DFT results

When NiAs-type manganese monoselenide (P6_3/mmc) (-1% biaxial strain in the (0001) plane) is calculated with PBE0 (remark: doubtful: the step to a band edge, which was taken from another method's bands, may not hold here), the theoretical minimum direct band gap is 3.171 eV. In the lab, MnSe (F-43m) shows a band gap of 3.4 eV (film). We ran GGA-PBE on Pb2BiPS6 (C2/m) (remark: doubtful: the average over energy may be far from the value at the Fermi level itself, and can even change the other way) and found that its D(E) averaged from about 0.2 eV below to about 0.2 eV above E_F is 0.238 states/eV per atom. When CuPt-ordered In0.5Ga0.5Sb is calculated with revPBE (remark: doubtful: it includes the strain energy of another functional's geometry), the E_form is -0.16 eV atom⁻¹. When Al5B2As7 (R3m) is calculated with r²SCAN, the effective mass of electrons is 0.12 mₑ. We ran PBE+U on MnGaBO4 (Ccc2) and found that its E_form is -2.41 eV atom⁻¹. When a two-dimensional structure of HfZrSe2Te2 is calculated with HSEsol (remark: doubtful: the step to a band edge, which was taken from another method's bands, may not hold here), the ionization potential is 5.05 eV. When tetragonal rutile vanadium(IV) oxide (spins alternating (101) planes) is calculated with WC, the D(E) averaged from about 0.4 eV below to about 0.4 eV above E_F is 0.752 states/eV per atom, the highest spin moment of any atom is 0.392 μ_B and the total energy referenced to the ferromagnetically initialised calculation is 75.80 meV per V atom. We ran DFT-LDA on cadmium tin diarsenide (P-4m2) and found that its total-energy difference E − E_I-42d is 22.18 meV/atom, its Hill-averaged shear modulus G_H is 24.11 GPa, its modulus of elasticity (Hill average) is 63.58 GPa, its Poisson's ratio (Voigt–Reuss–Hill average) is 0.319, its v_L (polycrystal) is 3.945 km s⁻¹ and its shear sound speed (polycrystalline) is 2.036 km s⁻¹. When CdSnAs2 (I-42d) is measured, the Young's modulus is 75 GPa and the transverse speed of sound is 2.06 km/s. We ran r²SCAN on ordered Zr0.5Ti0.5O2 (P-4m2) (remark: doubtful) and found that its effective mass of electrons is 1.15 mₑ. When Cu2InAlO4 (C2/m) is calculated with PBE+U, the cell volume per atom is 12.3 Å^3/atom. When Pb3ZrTi2O9 (P4mm) (+1% uniaxial strain along [001]) is calculated with PW91, the effective mass of electrons is 0.78 mₑ. We ran GGA-PBEsol on Zr3Ti4N7 (C2/m) (+1.6% uniaxial strain along [001]) and found that its a is 10.20 angstrom, its cell parameter along the b axis is 3.079 angstrom, its unit-cell edge length c is 9.434 angstrom, its ρ is 6.341 g/cm³, its ⟨d_NN⟩ is 2.143 angstrom and its shortest bond length from N to its first coordination sphere is 2.107 angstrom.